First-principles data

When low quartz (silica) (under biaxial strain of +3% in the (0001) plane) is calculated with r2SCAN+D3(BJ)-ATM, the static dielectric constant is 4.4. Experimentally, unstrained SiO2 (quartz, P3121) has a static permittivity of 4.68 (single crystal).

We ran DFT (PBEsol) on ordered AlP0.5As0.5 (space group R3m, No. 160) ((0001) plane strained biaxially by +2%, remaining dimensions unchanged) and found that its static dielectric constant is 11.4.

When calcium fluoride (CaF2) (space group Fm-3m, No. 225) is calculated with DFT-LDA, the static dielectric constant is 7.2. Measurements on it find a static permittivity of 6.92 (fluorite, 298 K).

When rutile GeO2 (space group P42/mnm) (-1.5% biaxial strain in the (001) plane) is calculated with DFT (PBE), the static dielectric constant is 14.2. As measured, unstrained GeO2 (P42/mnm) has a static permittivity of 14.5 (single crystal, in the basal plane, infrared reflectance).

We ran DFT (PBEsol) on niobium pentoxide (Nb2O5) (space group Pmmn, No. 59) and found that its static dielectric constant is 25.7. Experimentally, Nb2O5 (amorphous) has a static permittivity of 41.4 (ac value).

We ran DFT (PBEsol) on ZnSnO3 (space group R32) (remark: doubtful) and found that its static dielectric constant is 14.9.

When AgLi2Cl3 (space group Immm, No. 71) (under biaxial strain of +1.6% in the (100) plane) is calculated with DFT (PBEsol), the static dielectric constant is 30.6.

We ran DFT (PBE) on vacancy-ordered double perovskite cesium hexachloroplumbate(IV) (at 6 GPa) (remark: doubtful) and found that its static dielectric constant is 6.2.

We ran r2SCAN meta-GGA on α-PbO2-type tin dioxide and found that its static dielectric constant is 11.7. In experiments on SnO2 (cassiterite, P42/mnm), the static permittivity is 14 (natural mineral, dielectric-liquid separation method).

When cesium hexafluorosilicate (Cs2SiF6) (space group Fm-3m, No. 225) (under uniaxial strain of -1% in the [111] direction) is calculated with r2SCAN+D3(BJ), the static dielectric constant is 4.6.

We ran DFT (PBEsol) on 4H-SiC (space group P63mc) (started as P63mc (form 1)) and found that its static dielectric constant is 10.6. When it is measured, the static permittivity is 9.7 (4H, 300 K).

We ran PBE+D3(BJ)-ATM on SrKCO3F (space group P-6m2, No. 187) (under uniaxial strain of +4.5% in the [0001] direction) and found that its static dielectric constant is 10.9.

We ran DFT (PBE) on ScHF2 (space group P4/mmm, No. 123) and found that its static dielectric constant is 9.2.

When Al2ScInN4 (space group P3m1, No. 156) (at 6 GPa) is calculated with r2SCAN meta-GGA, the static dielectric constant is 10.1.

When GeHfO4 (space group Cmmm, No. 65) (keeping the GeTiO4 lattice) is calculated with DFT (PBE), the static dielectric constant is 17.1.

We ran r2SCAN meta-GGA on InSc4YN6 (space group Cm, No. 8) and found that its static dielectric constant is 51.5.